HSE06 gives trigonal Bi2CoO6 (space group #162) (+0.8% uniaxial strain along [0001]) an atomic volume of 12.8 Å^3/atom.

PET-OMat-S (machine-learned potential) predicts that tetragonal Al3GaSb4 (space group #115) has an atomic volume of 30.2 Å^3/atom.

r2SCAN+D3(BJ) predicts that tetragonal MgSe (space group #136) (-0.8% biaxial strain in the (100) plane) has an atomic volume of 26.9 Å^3/atom.

r2SCAN+SOC predicts that Nb2Si (space group I4/mcm) has an atomic volume of 16.3 Å^3/atom.

LDA gives trigonal Na4Se3S (space group #156) an atomic volume of 22.5 Å^3/atom.

PBEsol predicts that cubic BiAuSrBa (space group #216) has an atomic volume of 32.4 Å^3/atom.

PBEsol gives Ga4AlN5 (space group I-4m2) an atomic volume of 11.2 Å^3/atom.

GAM gives orthorhombic CuNiRhHf (space group #47) (+0.8% biaxial strain in the (001) plane) an atomic volume of 14.5 Å^3/atom.

PBEsol+D4 predicts that Ga2SSe2 (space group Imm2) has an atomic volume of 22.5 Å^3/atom.

WC predicts that NaLi3B2F10 (space group C2/m) has an atomic volume of 11.0 Å^3/atom.

r2SCAN predicts that trigonal Al2ZrSr2BaO9 (space group #164) (-1% biaxial strain in the (0001) plane) has an atomic volume of 12.1 Å^3/atom.

PBEsol gives tetragonal SnCaTe2 (space group #123) an atomic volume of 31.3 Å^3/atom.

BEEF-vdW predicts that trigonal Mo4TiNb (space group #156) has an atomic volume of 16.2 Å^3/atom.

PBEsol gives rhombohedral Al2In2P3Sb (space group #160) (+1% biaxial strain in the (11-20) plane) an atomic volume of 25.3 Å^3/atom.

r2SCAN gives orthorhombic ZnCdSeTe (space group #25) (+1% biaxial strain in the (001) plane) an atomic volume of 28.8 Å^3/atom.

HSE06 gives monoclinic Cd5MgTe6 (space group #6) an atomic volume of 35.1 Å^3/atom.

HSE06 gives hexagonal HgCd2S3 (space group #186) an atomic volume of 25.7 Å^3/atom.

HSE06 gives orthorhombic tridymite (SiO2) (space group C2221) (+1% biaxial strain in the (001) plane) an atomic volume of 15.8 Å^3/atom. Measurements on unstrained SiO2 (C2221) find a volume of 15.08 Å³/atom (diffraction).

r2SCAN+rVV10 predicts that hexagonal Ni2Si (space group #189) has an atomic volume of 10.6 Å^3/atom. As measured, Ni2Si (P63/mmc) has a volume of 10.22 Å³/atom (diffraction).

r2SCAN predicts that trigonal Sb2AlP2As (space group #164) has an atomic volume of 20.8 Å^3/atom.

optPBE-vdW predicts that rhombohedral Ga2MgSr (space group #160) has an atomic volume of 26.8 Å^3/atom.

PET-OMAD-S+D3(BJ) (machine-learned potential) predicts that tetragonal BeSe (space group #129) has an atomic volume of 16.9 Å^3/atom.

r2SCAN gives monoclinic BaSe2 (space group #12) an atomic volume of 32.1 Å^3/atom. In the lab, BaSe2 (C2/c) shows a volume of 33.10 Å³/atom (diffraction).

MACE-MPA-0 (machine-learned potential) predicts that orthorhombic RuW (space group #65) has an atomic volume of 15.1 Å^3/atom.